Within r2SCAN, CdF$_{6}$Ni (space group R$\bar{3}$, No. 148) (-1% uniaxial strain parallel to [0001]) is found to have an energy relative to the unstrained cell of 0.238 meV/atom and a uniaxial stress, positive in tension of -0.558 GPa.
MgIn2SiN4 (space group I-42m) (+1.6% biaxial strain in the (001) plane) was studied in HSE12, where its computed band gap equals 2.76 eV.
Within r2SCAN, Ca2AlNbO6 (space group C2/m) is found to have a formation energy of -3.33 eV/atom.
Within r2SCAN, Ruddlesden-Popper Ba$_{4}$S$_{10}$Zr$_{3}$ (space group I4/mmm, No. 139) (+3% uniaxial strain parallel to [110]) is found to have an energy relative to the unstrained cell of 6.272 meV/atom and a uniaxial stress, positive in tension of 2.517 GPa.
In the lab, unstrained IrNb3 (A15, Pm-3n) shows a band gap of 0 eV (a metal, no gap). Within PBEsol, A15 IrNb$_{3}$ ((111) plane strained biaxially by +1.2%) is found to have a computed band gap of 0.00 eV.
In the lab, PtSe2 (1T, P-3m1) shows a band gap of 0.62 eV (film, bilayer, scanning tunneling spectroscopy). Within LAK, sudovikovite (platinum diselenide) (shear strain of +1.12% between the [1$\bar{1}$00] and [11$\bar{2}$0] directions) is found to have a computed band gap of 0.00 eV.
Within PBEsol, Fe$_{5}$NiPt$_{4}$ (space group Pmmm, No. 47) ((001) plane strained biaxially by +1.2%) is found to have a volume of 13.2 Å³/atom.
Pt4Ag2Se3S3 (space group P3m1) was studied in PBEsol, where its volume equals 18.9 Å³/atom.
Within WC, perovskite KZnF3 (space group Pm-3m) (+1.2% biaxial strain in the (110) plane) is found to have an energy relative to the unstrained cell of 1.123 meV/atom and a mean in-plane stress, positive in tension of 1.540 GPa.
Ag$_{3}$Al$_{5}$ (space group Pmmm, No. 47) was studied in r2SCAN+SOC, where its computed band gap equals 0.00 eV.
Within LDA, IrSn$_{2}$U (space group Immm, No. 71) is found to have a net magnetic moment of 0.55 μB/atom.
As measured, unstrained Co2MnSi (Fm-3m) has a volume of 11.09 Å³/atom (diffraction). Within LDA, Heusler Co$_{2}$MnSi ((001) plane strained biaxially by +2.4%) is found to have a volume of 10.7 Å³/atom.
Within HSE06, Ni$_{2}$O$_{7}$Y$_{2}$ (space group Fd$\bar{3}$m, No. 227) is found to have a volume of 10.6 Å³/atom.
Within PBEsol, Sr2MnWO6 (space group P21/c) (remark: not the ground state) is found to have a formation energy of -2.52 eV/atom.
Experimentally, unstrained MgF2 (sellaite, P42/mnm) has a density of 3.15 g/cm³ (specific gravity). Experimentally, unstrained MgF2 (tP6, P42/mnm) has a = 4.62 Å. Within r2SCAN, rutile magnesium fluoride (space group P4$_{2}$/mnm, No. 136) ((001) plane strained biaxially by -1%) is found to have a lattice constant a of 4.559 Å, a lattice constant c of 3.055 Å, a density of 3.259 g/cm³, a mean distance to the nearest neighbour of 1.954 Å, a shortest distance from Mg to its first shell of neighbours of 1.954 Å and a longest distance from Mg to its first shell of neighbours of 1.986 Å.
Within LDA, LiYO2 (space group P4/nmm) (on the lattice of LiBiO2) is found to have a mean electron effective mass of 0.57 m_e.
Within r2SCAN+rVV10, cubic perovskite lead metastannate (remark: doubtful) is found to have a hole mass (harmonic mean over directions) of 1.413 m_e.
Within GFN1-xTB (tight binding), GeSi (space group P$\bar{4}$m2, No. 115) (+1.5% equibiaxial strain in (100), other strain components zero) is found to have an energy relative to the unstrained cell of 5.592 meV/atom and a mean in-plane stress, positive in tension of 2.480 GPa.
Within PBEsol+DMFT, AsNiV (space group Pnma, No. 62) is found to have a largest lasting moment of a d shell in the paramagnet of 0.517 μB, a largest instantaneous moment of a d shell of 2.014 μB and a mass enhancement of the quasiparticles of 1.510.
lanthanum bismuthide (space group P4/mmm, No. 123) was studied in r2SCAN, where its density of states within about 0.2 eV of the Fermi level equals 0.393 states/eV per atom, its elastic constant C11 equals 108.6 GPa, its elastic constant C12 equals 26.08 GPa, its elastic constant C13 equals 31.30 GPa, its elastic constant C33 equals 94.29 GPa and its elastic constant C44 equals -4.86 GPa.
CoFe$_{8}$Pt$_{3}$ (space group P2/m, No. 10) was studied in PBEsol, where its density of states within about 0.4 eV of the Fermi level equals 1.163 states/eV per atom, its spin polarisation near the Fermi level equals -24.83 % and its largest spin moment on one atom equals 2.660 μB.
CaHfN$_{2}$ (space group P4/nmm, No. 129) was studied in PBEsol (remark: doubtful), where its mean electron effective mass equals 0.32 m_e.
Within LDA, MgSe$_{4}$Zn$_{3}$ (space group P$\bar{4}$3m, No. 215) is found to have a lowest optical phonon at the zone centre (negative if imaginary) of 63.63 cm⁻¹.
Within HSE06+D3, AlGaInTe$_{3}$ (space group Cm, No. 8) ((001) plane strained biaxially by +0.8%) is found to have a lattice constant a of 18.27 Å, a lattice constant b of 4.192 Å, a lattice constant c of 10.84 Å, a density of 4.935 g/cm³, a mean distance to the nearest neighbour of 2.627 Å and a shortest distance from Te to its first shell of neighbours of 2.634 Å.
Within r2SCAN+D3(BJ), C$_{9}$H$_{8}$INO$_{2}$S (space group P$\bar{1}$, No. 2) (pressurized to 1.5 GPa) is found to have a computed band gap of 2.76 eV.
Co$_{3}$Pt$_{2}$Si$_{5}$ (space group P4/mmm, No. 123) was studied in PBEsol, where its density of states within about 0.2 eV of the Fermi level equals 0.697 states/eV per atom.
pseudobrookite O$_{5}$Sc$_{2}$Ti ((001) plane strained biaxially by +0.8%) was studied in HSE06, where its computed band gap equals 4.85 eV.
Within r2SCAN-L, C$_{3}$CrTiW (space group P3m1, No. 156) is found to have a density of states within about 0.4 eV of the Fermi level of 0.525 states/eV per atom, a spin polarisation near the Fermi level of 18.62 % and a largest spin moment on one atom of 0.397 μB.
MnPdS$_{2}$ (space group R$\bar{3}$m, No. 166) was studied in PET-OMat-S (machine-learned potential), where its shear modulus (Hill average) equals 39.46 GPa, its Young's modulus (Hill average) equals 103.7 GPa, its elastic constant C11 equals 119.7 GPa, its elastic constant C12 equals 34.97 GPa, its elastic constant C13 equals 78.06 GPa and its elastic constant C33 equals 351.1 GPa.
Ba2GaO4 (space group I4/mmm) was studied in PBEsol (remark: without LO-TO splitting), where its highest zone-center phonon frequency equals 503 cm-1.
Cs2MnBr4 (space group I4/mmm) was studied in HSE06 (remark: not the ground state), where its elastic Debye temperature equals 130.5 K.
CrNi$_{2}$ (space group Pnma, No. 62) was studied in vdW-DF, where its density of states within about 0.4 eV of the Fermi level equals 1.239 states/eV per atom.